Sn2GeSi3N8 (Pm, no. 6), under uniaxial strain of -1.2% in the [001] direction by PBE -> volume 12.9 Å³/atom
Pb2TiVS6 (Pmm2, no. 25), (001) in-plane biaxial strain of +1.6% by PET-OMat-S (machine-learned potential) (remark: doubtful: it relaxed to a cell whose proportions differ from the given one's by over 8%) -> volume 24.9 Å³/atom
WMoS2Se2, sheet by revTPSS -> electron affinity 4.04 eV
MoWSe4 (P-6m2, no. 187) by HSE06@PBE -> computed smallest direct gap 1.928 eV; vs measured: MoWSe4 (alloy, P63/mmc): smallest direct gap = 1.6 eV (80 K, reflectance)
CuScF4 (Cmmm, no. 65), at 1 gigapascals by PBEsol -> computed band gap 0.79 eV
Mg2Cu (Fddd, no. 70), under uniaxial strain of -1% in the [010] direction by PET-OMat-S (machine-learned potential) -> volume 17.9 Å³/atom; vs measured: unstrained Mg2Cu (Fddd): volume = 18.22 Å³/atom (diffraction)
In3AlN4 (P3m1, no. 156) by PBEsol -> bulk modulus 148 GPa
stannite-type Cu2ZnGeTe4 by r2SCAN -> lattice constant a 6.025 Å, lattice constant c 11.99 Å, density 5.919 g/cm³, mean distance to the nearest neighbour 2.580 Å, shortest distance from Zn to its first shell of neighbours 2.667 Å, longest distance from Zn to its first shell of neighbours 2.667 Å; vs measured: a = 5.954 Å (reported as stannite, Cu/Zn disorder likely, X-ray diffraction), density = 6.067 g/cm³ (stannite, 300 K, X-ray)
Ti3Mo3C2N4 (P3m1, no. 156) by PET-MAD-S 1.6 (machine-learned potential) (remark: without LO-TO splitting) -> top optical phonon 625 cm-1
TaNbC (P3m1, no. 156), under biaxial strain of +4.5% in the (10-10) plane, other dimensions fixed by rSCAN (remark: doubtful: the k-mesh, or the interpolation on it, may be too coarse) -> density of states within about 0.2 eV of the Fermi level 0.222 states/eV per atom
MgGa2GeN4 (I-4), +3% biaxial strain in the (110) plane, other dimensions held by GLLB-SC -> computed band gap 2.72 eV
Co5PdNi (Cm) by EAM (force field) -> lowest optical phonon at the zone centre (negative if imaginary) 96.54 cm⁻¹